Mn3Co20B6 in Fm-3m was studied in DFT-r2SCAN, where its volume equals 10 Å³ per atom. YTe (yttrium monotelluride) in P4/nmm was studied in r²SCAN+rVV10, where its volume equals 29 Å³ per atom. When YTe (Fm-3m) is measured, the volume is 28.30 Å³/atom (diffraction). CaMg2Cu in P4/nmm was studied in DFT-r2SCAN, where its volume equals 23 Å³ per atom. Within r²SCAN+rVV10, C7H5O2I in P21 is found to have a volume of 12 Å³ per atom. As measured, it has a volume of 11.98 Å³/atom (153 K, diffraction). Within r²SCAN+rVV10, C5H6N4O3 in P21/c is found to have a volume of 8 Å³ per atom. When it is measured, the volume is 8.87 Å³/atom (120 K, diffraction). C12H32Au2Cl8N2O6 in P-1 was studied in r²SCAN+rVV10, where its volume equals 11 Å³ per atom. Within DFT-r2SCAN, TiIr2Ga2 in Pmmn is found to have a volume of 16 Å³ per atom. Within DFT-r2SCAN, Hf2Ir5Pt in Pbam is found to have a volume of 15 Å³ per atom. Within DFT-r2SCAN, SmPdPb in P-62m is found to have a volume of 23 Å³ per atom. Sr2NdCu2GaO7 in Ima2 was studied in DFT-r2SCAN, where its volume equals 13 Å³ per atom. CaNiPd2Ga4 in R-3m was studied in DFT-r2SCAN, where its volume equals 17 Å³ per atom. Within DFT-r2SCAN, YNi4Zn in Cmmm is found to have a volume of 14 Å³ per atom. NaAg2LaCl6 in R-3 was studied in r²SCAN+rVV10, where its volume equals 26 Å³ per atom. MnP4O11 in P-1 was studied in r²SCAN+U, where its volume equals 13 Å³ per atom. As measured, it has a volume of 12.91 Å³/atom (diffraction). LaPdAgSn2 in P4/nmm was studied in DFT-r2SCAN, where its volume equals 24 Å³ per atom. Within DFT-r2SCAN, Sc2ZrZn5 in I4/mmm is found to have a volume of 17 Å³ per atom. Within DFT-r2SCAN, La2CoCu in P4/mmm is found to have a volume of 24 Å³ per atom. NaCaCrH6 in F-43m was studied in DFT-r2SCAN, where its volume equals 11 Å³ per atom. SrAsSe2F in P4/nmm was studied in r²SCAN+rVV10, where its volume equals 22 Å³ per atom. Within DFT-r2SCAN, LiZnVO4 (lithium zinc vanadate) in Imma is found to have a volume of 10 Å³ per atom. Within r²SCAN+U, Ca2CeMoO6 in P21/c is found to have a volume of 13 Å³ per atom. Within DFT-r2SCAN, Sr3GaTi2O9 in P-3m1 is found to have a volume of 12 Å³ per atom. Y3In3TiSe8 in R-3m was studied in r²SCAN+rVV10, where its volume equals 28 Å³ per atom. Within r²SCAN+U, LaCuF5 in C2/c is found to have a volume of 16 Å³ per atom. SrCoPuO6 in P-31c was studied in r²SCAN+U, where its volume equals 14 Å³ per atom. Within DFT-r2SCAN, VPd5P in P4/mmm is found to have a volume of 15 Å³ per atom. TaCoP in P21/m was studied in DFT-r2SCAN, where its volume equals 13 Å³ per atom. ScAuIn in P63/mmc was studied in DFT-r2SCAN, where its volume equals 20 Å³ per atom. Within DFT-r2SCAN, Fe3CoAl4 in P4/mmm is found to have a volume of 12 Å³ per atom. MgMnTe4 in P21/c was studied in r²SCAN+rVV10, where its volume equals 28 Å³ per atom. Within DFT-r2SCAN, Sc3Cu4Sn2 in P-62m is found to have a volume of 18 Å³ per atom. La4In2O in I4/mmm was studied in DFT-r2SCAN, where its volume equals 30 Å³ per atom.